We ran DFT (PBEsol) on Na2MgSiSe4 (No. 121) (keeping the Na2CdSiSe4 lattice) and found that its calculated smallest direct gap is 2.171 eV.
We ran hybrid DFT (HSE06) on LiLaTe2 (No. 166) and found that its calculated smallest direct gap is 2.674 eV and its hole mass (harmonic mean over directions) is 0.580 m_e.
We ran B1WC on Mg2Zn2SSe3 (No. 156) (under uniaxial strain of -2% in the [11-20] direction) and found that its calculated smallest direct gap is 2.515 eV.
We ran rVV10 on W4Se5Te3 (No. 156) and found that its calculated smallest direct gap is 0.514 eV.
We ran PBEsol+D3(BJ) on ZnCdP4 (No. 7) (+3% shear deformation between [010] and [001]) and found that its calculated smallest direct gap is 1.708 eV.
When GaAl3N2P2 (No. 156) (+4.5% equibiaxial strain in (0001), other strain components zero) is calculated with HSE12s, the calculated smallest direct gap is 0.280 eV.
We ran hybrid DFT (HSE06) on RbScTe2 (No. 194) and found that its calculated smallest direct gap is 2.321 eV.
We ran Hartree-Fock on Lu2In3Ga3N8 (No. 156) (keeping the Sc2In3Ga3N8 lattice) and found that its calculated smallest direct gap is 8.672 eV.
We ran B1WC on RbBr2 (I4/mmm) and found that its calculated smallest direct gap is 3.263 eV.
We ran HISS on MgSc2HfO6 (No. 146) and found that its calculated smallest direct gap is 7.367 eV.
We ran HISS on YScCSe (P-6m2) (remark: doubtful) and found that its calculated smallest direct gap is 1.572 eV.
We ran DSH on ScInAl2N4 (No. 115) ((100)-plane biaxial strain: +1.2%) and found that its calculated smallest direct gap is 3.338 eV.
When SrCaO2 (No. 123) (pressure: 6 GPa) is calculated with DFT (PBEsol), the calculated smallest direct gap is 3.131 eV.
When Zn2SiGeSe6 (No. 146) (under uniaxial strain of -0.75% in the [0001] direction) is calculated with r2SCAN+rVV10, the calculated smallest direct gap is 0.715 eV.
When SrThBr6 (No. 148) (keeping the SrThCl6 lattice) is calculated with r2SCAN0, the calculated smallest direct gap is 6.556 eV.
We ran AM05 on Li2TlPO4 (No. 121) and found that its calculated smallest direct gap is 3.509 eV.
We ran WC on LiCuGa2Se4 (No. 121) and found that its calculated smallest direct gap is 0.461 eV.
We ran DD-r2SCANH on NaBeP (P63/mmc) and found that its calculated smallest direct gap is 2.975 eV.
In the lab, Ga2S3 (monoclinic, Cc) shows a band gap of 3.05 eV (single crystal, 300 K, thermoreflectance). We ran DFT (r2SCAN) on Ga2S3 (gallium(III) sulfide) (No. 60) and found that its calculated smallest direct gap is 1.253 eV.
We ran r2SCANh on Pb4SSe2Te (No. 160) ((11-20)-plane biaxial strain: +1.5%) and found that its calculated smallest direct gap is 1.261 eV, its energy relative to the unstrained cell is 2.537 meV/atom and its mean in-plane stress, positive in tension is 0.869 GPa.
We ran DSH on Lu3ScS8 (P1) and found that its calculated smallest direct gap is 3.312 eV.
We ran HSEsol on MgCdSnS3 (No. 156) and found that its calculated smallest direct gap is 1.695 eV.
We ran RS-DDH on InAl3P2Sb2 (No. 8) ((001)-plane biaxial strain: +2%) and found that its calculated smallest direct gap is 1.596 eV.
When Al6NP5 (No. 25) is calculated with evGW0@PBEsol, the calculated smallest direct gap is 1.412 eV.